compound, symmetry, system, functional, calculated band-gap energy [eV], measured
InAl₂P₂As, "I4̄m2, no. 119", -2.4% [110] uniaxial strain, MS2, 1.59, -
PbZnSe₂, "Cm, no. 8", -, GGA-PBEsol, 0.74, -
YAuO₂, "R3̄m, no. 166", -, HSE, 3.55, -
Zn2Mg3Te5, I-4m2, -, B3PW91, 2.89, -
ScAl4N5, I4/m, -, HSE, 3.56, "Sc0.20Al0.80N (wurtzite, P63mc): band gap 5.4 eV (film, optical absorption)"
Sr₂ScNbO₆, "Fm3̄m, no. 225", at the lattice parameters of Ba₂ScNbO₆, DD-r2SCANH, 4.89, -
SnGe₂SiTe₈, "P4̄, no. 81", -, HSE, 1.26, -
Al2WO6, P-31m, -, SCAN, 2.81, -
Bi₂Sb₂SeSTe₄, "P2/m, no. 10", -, DFT-LDA, 0.00, -
BaVNiP₂, "I4̄m2, no. 119", "biaxial ε_∥ = +0.8%, (110) plane", GGA-PBEsol, 0.00, -
CaAg₄P₂, "Cmmm, no. 65", "biaxial ε_∥ = -0.8%, (001) plane", DFT-LDA, 0.00, -
wurtzite CdS, P63mc, -, LMBJ, 2.75, "band gap 2.42 eV (wurtzite, at Γ)"
YTaAs, I4/mmm, +2.25% biaxial strain in the (001) plane, HSEsol, 0.00, -
CsYHgF6, P312, "+2% uniaxial strain along [0001], other dimensions held", HSE12+SOC, 5.90, -
ZrNi₅, "Cmmm, no. 65", at the lattice parameters of TiNi₅, vdW-DF-cx, 0.00, "unstrained ZrNi5 (AuBe5 type, F-43m): band gap 0 eV (a metal, no gap)"
CaPb₂SnTe₄, "P4/mmm, no. 123", at the lattice parameters of SrPb₂SnTe₄, evGW0@PBEsol, 0.79, -